First-principles data

[DFT-r2SCAN] CaZn2P2 (space group P-3m1): mass density = 4.07 g/cc
[crystal optics for second-harmonic generation (r²SCAN's bands, shifted to HSE06's gap)] LaB2N3 (space group P-62m), wavelength: 1550: optical birefringence at 1550 nm = 0.097, shortest phase-matching SHG output wavelength = 533 nm
[r²SCAN+rVV10] BaCuBi (space group P63/mmc): ΔHf = -0.68 eV atom⁻¹
[r²SCAN+rVV10] RbFeSeS (space group Immm): V/N = 27.3 Å3/atom
[DFT-HSE06] Tl2ZnTe2 (space group Ibam): calculated direct gap Eg^dir = 1.39 eV
[optB86b-vdW] BaCO3 (space group R3m): calculated band gap = 4.67 eV
[DFT-r2SCAN] CsLuF4 (space group Cmcm), gap: HSE06, wavelength: 589, thickness: 500: calculated Kane energy EP of the lowest direct interband transition = 0.37 eV
[DFT-HSE06] LiWSbO6 (space group Pbcn): calculated band gap = 3.20 eV
[r²SCAN+rVV10] Ba3B2Se6 (space group R-3c): magnetization M = 0.00 μB/atom
[r²SCAN+rVV10] RbOs2P2 (space group I4/mmm): magnetization M = 0.00 μB/atom
[r²SCAN+rVV10] C40 NbSi2 (space group P6222): mass density = 5.69 g/cc, E_hull (compound itself excluded from the hull) = -144 meV/atom, crystal binding energy relative to isolated atoms = 6.03 eV atom⁻¹, electronic density of states at the Fermi level N(EF) = 0.34 per eV per atom [experiment: density 5.72 g/cm³ (C40, X-ray density)]
[r²SCAN's bands fitted to HSE06's (with spin-orbit coupling)] CsSbO2 (space group C2/c), temperature: 300, bands: hse06, doping: 19: band gap (+) or band overlap (−) of the band structure used, in HSE06 with SOC = 3.34 eV
[r²SCAN+rVV10] NaPrCl4 (space group P3) (remark: 4f moments left out): magnetization M = 0.00 μB/atom
[DFT-r2SCAN] LuAlC (space group P-3m1): ΔHf = -0.34 eV atom⁻¹
[r²SCAN+rVV10] PbSn2P3 (space group C2/m): magnetization M = 0.00 μB/atom
[DFT-r2SCAN] ThIr2 (space group I-42d): magnetization M = 0.00 μB/atom
[r²SCAN+rVV10] BaYCuTe3 (space group Cmcm): lowest zone-centre optical mode frequency = 37 cm^-1, max. Gamma-point phonon frequency (incl. LO/TO splitting) = 200 cm^-1
[r²SCAN+rVV10] PdPtSeBr2 (space group Imm2): mass density = 7.38 g/cc, E_hull (compound itself excluded from the hull) = 34 meV/atom, crystal binding energy relative to isolated atoms = 3.61 eV atom⁻¹
[a learned potential, on a structure that the potential relaxed and DFT didn't] K3Cu4S4 (space group Cmce): V_MLIP (MLIP-relaxed geometry, not DFT-relaxed) = 22.84 Å3/atom, MLIP formation energy (MLIP-relaxed structure, no DFT relaxation) = -0.727 eV atom⁻¹, ΔE_MLIP vs. competing phases (MLIP-relaxed, not DFT-relaxed) = 70 meV/atom
[DFT-PBEsol] ThPd2Si2(112) slab (space group I4/mmm): E_vac − EF = 4.14 eV
[an optimally tuned hybrid (PBE-based, with a spin-orbit correction)] anti-CdCl2-type Cs2O: excess of the minimum direct energy gap over Eg as predicted by the optimally tuned hybrid = 0.62 eV
[linear response in r²SCAN] Sc3BN (space group I4mm): EPC constant λ calculated with r2SCAN = 0.71
[DFT-HSE06] IrSBr (space group Pmmn): calculated band gap = 1.12 eV
[DFT-PBE] Ac2Rh3Zn (space group R-3m): mass density = 11.15 g/cc, E_hull (compound itself excluded from the hull) = 4 meV/atom, crystal binding energy relative to isolated atoms = 4.84 eV atom⁻¹, electronic density of states at the Fermi level N(EF) = 0.58 per eV per atom
[r²SCAN+rVV10] TiTcRuSb (space group F-43m): V/N = 15.3 Å3/atom
[PBEsol with the coupling to phonons] LuAu2 (space group I4/mmm): Sommerfeld constant γ = 2.73 mJ/(mol K²)
[DFT-r2SCAN] LiTmO2 (space group I41/amd): V/N = 12.0 Å3/atom
[DFT-HSE06] AgBiI4 (space group Imma): calculated direct gap Eg^dir = 2.14 eV [experiment: AgBiI4 (alloy, Fd-3m): smallest direct gap 1.8 eV (film, UV-vis absorption)]
[DFT-r2SCAN] O3-NaRhO2 (space group R-3m): mass density = 6.10 g/cc, E_hull (compound itself excluded from the hull) = -79 meV/atom, crystal binding energy relative to isolated atoms = 4.40 eV atom⁻¹
[r²SCAN, of the electrons alone, at long wavelengths] LaO(ClO2) (space group Pcca): birefringence Δn = 0.102, index of refraction = 1.894
[r²SCAN+rVV10] LiICl4 (space group P-1): mass density = 3.10 g/cc, E_hull (compound itself excluded from the hull) = 4 meV/atom, crystal binding energy relative to isolated atoms = 2.33 eV atom⁻¹
[DFT-r2SCAN] Li2BiSb (space group Fm-3m): rms Fermi velocity = 15.79 10⁵ m/s